Simulation summary

According to DFT (LDA), K2Li2TiS4 (C222) has a theoretical band-gap energy of 1.99 eV.
According to hybrid DFT (HSE06), Hf2Ge (I4/mcm) (biaxially strained by -3% in the (001) plane) has a theoretical band-gap energy of 0.00 eV. Measurements on unstrained Hf2Ge (I4/mcm) find a band gap of 0 eV (metallic, no gap).
At the HSE12s level, RbLiMg3O4 (Cm) shows a theoretical band-gap energy of 5.45 eV.
At the revM11 level, AgHg2GaSe4 (I-42m) (on the lattice of AgCd2GaSe4) shows a theoretical band-gap energy of 4.61 eV.